DFT results

baddeleyite-type HfO2, +3% strain applied along the [001] axis / DFT (r2SCAN) / lattice constant a: 5.085 Å / lattice constant b: 5.097 Å / lattice constant c: 5.428 Å / density: 10.08 g/cm³ / mean distance to the nearest neighbour: 2.059 Å / shortest distance from O to its first shell of neighbours: 2.025 Å; vs measured: HfO2 (P21/c): a = 5.117, b = 5.175, c = 5.291 Å (on the paper's own axes); unstrained HfO2 (monoclinic, baddeleyite type, P21/c): density = 10.108 g/cm³ (298 K, X-ray density)
rhombohedral BaZnO2 (R-3m, no. 166), at p = 1 GPa / DFT (PBEsol) / lattice constant a: 4.036 Å / lattice constant c: 18.12 Å / density: 4.574 g/cm³ / mean distance to the nearest neighbour: 1.973 Å / shortest distance from O to its first shell of neighbours: 1.746 Å / longest distance from O to its first shell of neighbours: 1.746 Å
trigonal CaSnSeO6 (P312, no. 149) / DFT (r2SCAN) / lattice constant a: 5.119 Å / lattice constant c: 5.000 Å / density: 4.885 g/cm³ / mean distance to the nearest neighbour: 1.903 Å
TaRh3 (R-3m) / DFT (r2SCAN) / lattice constant a: 5.463 Å / lattice constant c: 6.695 Å / density: 14.10 g/cm³ / mean distance to the nearest neighbour: 2.731 Å / mean distance from Ta to its 12 nearest neighbours: 2.732 Å
orthorhombic SnGeSSe (Pmmn, no. 59) / DFT (PBEsol) / lattice constant a: 3.984 Å / lattice constant b: 5.653 Å / lattice constant c: 8.030 Å / density: 5.554 g/cm³ / mean distance to the nearest neighbour: 2.750 Å / shortest distance from Se to its first shell of neighbours: 2.821 Å
Rb2ZrCl6 (R-3) / DFT (PBEsol) / lattice constant a: 7.155 Å / lattice constant c: 17.52 Å / density: 3.046 g/cm³ / mean distance to the nearest neighbour: 2.697 Å; vs measured: Rb2ZrCl6 (Fm-3m): density = 2.94 g/cm³ (298 K)
perovskite SrFeO3 / DFT (r2SCAN) / lattice constant a: 3.828 Å / density: 5.670 g/cm³ / mean distance to the nearest neighbour: 2.072 Å / shortest distance from Fe to its first shell of neighbours: 1.914 Å / longest distance from Fe to its first shell of neighbours: 1.914 Å; vs measured: a = 3.869 Å (perovskite, cubic or pseudocubic cell), density = 5.488 g/cm³ (perovskite, from unit-cell volume)
stannite Cu2HgGeS4, -1.5% strain applied along the [110] axis / DFT (r2SCAN) / lattice constant a: 5.465 Å / lattice constant c: 10.60 Å / density: 5.545 g/cm³ / mean distance to the nearest neighbour: 2.301 Å / shortest distance from Cu to its first shell of neighbours: 2.293 Å / longest distance from Cu to its first shell of neighbours: 2.295 Å; vs measured: unstrained Cu2HgGeS4 (I-42m): a = 5.48, c = 10.532 Å (powder X-ray diffraction); unstrained Cu2HgGeS4 (stannite, I-42m): density = 5.53 g/cm³ (300 K, X-ray)
orthorhombic Mn2FeGe3 (Cmmm, no. 65) / DFT (r2SCAN) / lattice constant a: 5.058 Å / lattice constant b: 8.610 Å / lattice constant c: 4.098 Å / density: 7.139 g/cm³ / mean distance to the nearest neighbour: 2.496 Å / mean distance from Ge to its 6 nearest neighbours: 2.508 Å
tetragonal IrPtSn4 (P4/mmm, no. 123), biaxial ε∥ = -0.8%, (001) plane / DFT (r2SCAN) / lattice constant a: 4.501 Å / lattice constant c: 6.476 Å / density: 10.91 g/cm³ / mean distance to the nearest neighbour: 2.761 Å / shortest distance from Ir to its first shell of neighbours: 2.756 Å / longest distance from Ir to its first shell of neighbours: 2.756 Å
monoclinic Hf2TiS6 (C2/m, no. 12) / r²SCAN+D3(BJ) / lattice constant a: 13.18 Å / lattice constant b: 3.562 Å / lattice constant c: 8.483 Å / density: 5.169 g/cm³ / mean distance to the nearest neighbour: 2.476 Å / β of the conventional cell: 105.6 °
monoclinic TiZn5 (P2/m, no. 10) / DFT (r2SCAN) / lattice constant a: 3.911 Å / lattice constant b: 3.987 Å / lattice constant c: 5.888 Å / density: 7.183 g/cm³ / mean distance to the nearest neighbour: 2.634 Å / mean distance from Ti to its 12 nearest neighbours: 2.748 Å
beta-PbO2, biaxial ε∥ = +1%, (110) plane / DFT (r2SCAN) / lattice constant a: 5.000 Å / lattice constant c: 3.439 Å / density: 9.240 g/cm³ / mean distance to the nearest neighbour: 2.175 Å / shortest distance from O to its first shell of neighbours: 2.162 Å / longest distance from O to its first shell of neighbours: 2.199 Å; vs measured: unstrained PbO2 (rutile, P42/mnm): a = 4.946, c = 3.379 Å; unstrained PbO2 (β, P42/mnm): density = 9.63 g/cm³
MgLuAlO4 (Imma), +2% uniaxial strain along [010] / DFT (r2SCAN) / lattice constant a: 5.962 Å / lattice constant b: 6.400 Å / lattice constant c: 8.529 Å / density: 5.925 g/cm³ / mean distance to the nearest neighbour: 1.987 Å / shortest distance from Al to its first shell of neighbours: 1.919 Å
hexagonal V4AuSnC2 (P-6m2, no. 187) / DFT (r2SCAN) / lattice constant a: 3.018 Å / lattice constant c: 13.04 Å / density: 8.774 g/cm³ / mean distance to the nearest neighbour: 2.224 Å
monoclinic ClF (P21/c, no. 14) / HSE06+D3 (remark: doubtful: two programs disagree under rVV10) / lattice constant a: 6.427 Å / lattice constant c: 6.904 Å
baddeleyite-type TiO2 (P21/c), -1.5% biaxial strain in the (001) plane / DFT (PBEsol) / lattice constant a: 4.708 Å / lattice constant b: 4.788 Å / lattice constant c: 5.051 Å / density: 4.720 g/cm³ / mean distance to the nearest neighbour: 1.891 Å / shortest distance from O to its first shell of neighbours: 1.846 Å; vs measured: unstrained TiO2 (akaogiite, P21/c): density = 4.72 g/cm³
tetragonal WO3 (P-421m, no. 113) / hybrid DFT (HSE06) / lattice constant a: 7.542 Å / lattice constant c: 3.899 Å / density: 6.943 g/cm³ / longest distance from O to its first shell of neighbours: 2.014 Å; vs measured: WO3 (P21/c): density = 7.27 g/cm³ (X-ray density)
tetragonal Mo2RuCu (P4mm, no. 99) / DFT (r2SCAN) / lattice constant a: 3.181 Å / lattice constant c: 5.612 Å / density: 10.43 g/cm³ / mean distance to the nearest neighbour: 2.626 Å
orthorhombic Cd2SnO4, biaxial ε∥ = -1.2%, (100) plane / hybrid DFT (HSE06) / lattice constant a: 5.623 Å / lattice constant b: 9.853 Å / lattice constant c: 3.156 Å / density: 7.741 g/cm³ / mean distance to the nearest neighbour: 2.123 Å / shortest distance from Cd to its first shell of neighbours: 2.274 Å; vs measured: Cd2SnO4 (Pbam): a = 5.546, b = 9.888, c = 3.193 Å (diffraction, on the paper's own axes)
orthorhombic MgZrTiO5 (Cmc21, no. 36) / DFT (r2SCAN) / lattice constant a: 3.872 Å / lattice constant b: 10.06 Å / lattice constant c: 10.19 Å / density: 4.073 g/cm³ / mean distance to the nearest neighbour: 1.946 Å / shortest distance from Ti to its first shell of neighbours: 1.806 Å
NbS (P-6m2) / DFT (r2SCAN) / lattice constant a: 3.298 Å / lattice constant c: 3.312 Å / density: 6.650 g/cm³ / mean distance to the nearest neighbour: 2.524 Å; vs measured: a = 3.32, c = 3.23 Å (WC type, S-poor, in equilibrium with Nb, X-ray powder diffraction)
tetragonal AgCuZnGeTe4 (I-4, no. 82), biaxial ε∥ = -0.75%, (001) plane / DFT (r2SCAN) / lattice constant a: 6.084 Å / lattice constant c: 12.40 Å / density: 5.932 g/cm³ / mean distance to the nearest neighbour: 2.604 Å / shortest distance from Te to its first shell of neighbours: 2.554 Å / longest distance from Te to its first shell of neighbours: 2.737 Å
rhombohedral In2Al3As3P2 (R3m, no. 160) / DFT (r2SCAN) / lattice constant a: 4.081 Å / lattice constant c: 49.90 Å / density: 4.135 g/cm³ / mean distance to the nearest neighbour: 2.437 Å / shortest distance from Al to its first shell of neighbours: 2.357 Å / longest distance from Al to its first shell of neighbours: 2.485 Å